Q: What does PBE give for TiW5 [Cmmm]?
A: The unit-cell parameter a is 3.176 Å, the lattice parameter b is 13.48 Å, the lattice constant c is 4.498 Å, the crystallographic density D_x is 16.67 g/cc and the average nearest-neighbor distance ⟨d_NN⟩ is 2.723 Å.

Q: What does AM05 give for Zn5Cd3 [Pmm2, No. 25] (under 9 GPa pressure)?
A: The density of states within about 0.2 eV of the Fermi energy is 0.232 states/eV per atom.

Task: estimate the PBE+D3(BJ) result for Pt2TiS6 [P-3m1, No. 164].
Answer: formation energy from the elements -0.76 eV per atom

Task: estimate the PBEsol result for α-quartz silicon dioxide [P3221, No. 154].
Answer: calculated min. direct gap 6.090 eV
In the lab, SiO2 (P42/mnm) shows an optical gap of 8.75 eV (single crystal, 290 K, optical absorption threshold).

Task: estimate the HSE06@PBE result for W4S3Se5 [P3m1, No. 156] (-3% (0001) biaxial strain).
Answer: calculated electronic band gap 1.21 eV

Q: What does PBEsol give for Zn3CdO4 [P3m1, No. 156] (+1.5% (0001) biaxial strain)?
A: The strain energy per atom is 2.599 meV per atom and the ⟨σ_∥⟩ (tension positive) is 2.575 GPa.

Task: estimate the PBEsol result for Li2HSeCl [Imma, No. 74].
Answer: speed of sound (shear waves, polycrystal) 1.265 km/s and elastic Debye temperature θ_D 158.1 K

Q: What does PBE give for Li3PS2Se2 [Fmm2, No. 42]?
A: The m_h* (harmonic average over directions) is 1.442 m0, the isotropic shear modulus μ (Hill approximation) is 7.55 GPa and the Young's modulus (Voigt–Reuss–Hill average) is 19.87 GPa.

Q: What does HSE06@PBE give for Ga2AlAs3 [I-4m2] (+2% biaxial strain in the (001) plane)?
A: The calculated min. direct gap is 0.992 eV.

Task: estimate the SCAN result for Ti3ZrHf2H6 [Pm, No. 6] (uniaxial [001] strain of +2.4%).
Answer: density of states within about 0.4 eV of the Fermi energy 0.524 states/eV per atom

Q: What does r2SCAN give for indium(I) bromide [Cmcm, No. 63] (under 4.5 GPa pressure)?
A: The T_m is 600.1 K.
Measurements on InBr (Cmcm) at ambient pressure find a melting point of 563 K.

Q: What does rSCAN give for a freestanding sheet of MoV2O8 (uniaxial strain of +1% parallel to the shortest primitive vector) (remark: doubtful)?
A: The electron affinity χ is 7.27 eV.

Q: What does PBEsol give for In2ScYO6 [R3, No. 146]?
A: The average volume per atom is 12.8 A^3/atom.

Q: What does vdW-DF-C09 give for Mo3WS8 [Imm2, No. 44] (-2% (010) biaxial strain) (remark: doubtful)?
A: The electron effective mass m* is 0.49 m0.

Task: estimate the PBE result for Al6CoIr5 [Cmmm, No. 65].
Answer: average volume per atom 13.4 A^3/atom

Task: estimate the PET-OMat-S (machine-learned potential) result for Ni2GeSi [P21, No. 4].
Answer: average volume per atom 12.3 A^3/atom

Task: estimate the LDA result for CdBaPF [P4/nmm, No. 129] (+1.5% (001) biaxial strain).
Answer: lowest ω_opt(Γ) (< 0 if imaginary) 61.23 cm⁻¹

Task: estimate the PET-OMAD-S (machine-learned potential) result for ScLuSi2O7 [C2, No. 5] (under 8 GPa pressure).
Answer: average volume per atom 11.4 A^3/atom

Q: What does PBE give for Sn4SiGe3 [Pm, No. 6]?
A: The calculated electronic band gap is 0.00 eV.

Q: What does SevenNet-l3i5 (machine-learned potential) give for AlYSc2O6 [P-6m2, No. 187]?
A: The lowest ω_opt(Γ) (< 0 if imaginary) is -133.9 cm⁻¹.

Task: estimate the PBEsol result for ScBiH6 [Fm-3m, No. 225].
Answer: m_h* (harmonic average over directions) 0.494 m0, isotropic shear modulus μ (Hill approximation) 14.98 GPa, Young's modulus (Voigt–Reuss–Hill average) 39.89 GPa, elastic stiffness c11 113.4 GPa and elastic stiffness c12 2.51 GPa

Q: What does PBE give for TiWO4 [I-4m2, No. 119] (+1% (001) biaxial strain) (remark: without LO-TO splitting)?
A: The highest-frequency Γ mode without LO–TO splitting is 562 cm⁻¹.

Q: What does PBEsol give for ReNb3S4Se4 [P3m1, No. 156] (under 4 GPa pressure)?
A: The density of states within about 0.4 eV of the Fermi energy is 0.685 states/eV per atom.

Q: What does PBE give for a freestanding sheet of hafnium diselenide?
A: The electron effective mass m* is 0.33 m0.

Q: What does LDA give for ZnCdSe2 [P-4m2, No. 115]?
A: The electron effective mass m* is 0.05 m0.

Q: What does r2SCAN+rVV10 give for HfZrO4 [I-4m2, No. 119]?
A: The isotropic shear modulus μ (Hill approximation) is 42.80 GPa, the Young's modulus (Voigt–Reuss–Hill average) is 119.7 GPa, the elastic stiffness c11 is 371.3 GPa, the elastic stiffness c12 is 109.9 GPa and the elastic stiffness c13 is 149.3 GPa.

Q: What does PBE give for magnesium zirconate [Cm, No. 8] (-2.4% (001) biaxial strain)?
A: The average volume per atom is 12.0 A^3/atom.

Q: What does PBE give for a sheet of MoSnS4 (on the lattice of VSnS4)?
A: The E_vac − E_F is 5.70 eV.

Q: What does PBE give for Cd2BaP2 [P-3m1, No. 164]?
A: The isotropic shear modulus μ (Hill approximation) is 32.16 GPa, the Young's modulus (Voigt–Reuss–Hill average) is 79.75 GPa, the elastic stiffness c11 is 99.80 GPa, the elastic stiffness c12 is 27.69 GPa and the elastic stiffness c13 is 28.77 GPa.

Q: What does HSEsol give for cubic perovskite silver tantalate (+1.5% (001) biaxial strain)?
A: The calculated electronic band gap is 3.24 eV.

Task: estimate the BLYP result for Cu3Rh [Cmme, No. 67].
Answer: average volume per atom 13.4 A^3/atom

Task: estimate the CHGNet 0.3.0 (machine-learned potential) result for B2 LuMg.
Answer: bulk modulus B_0 55 GPa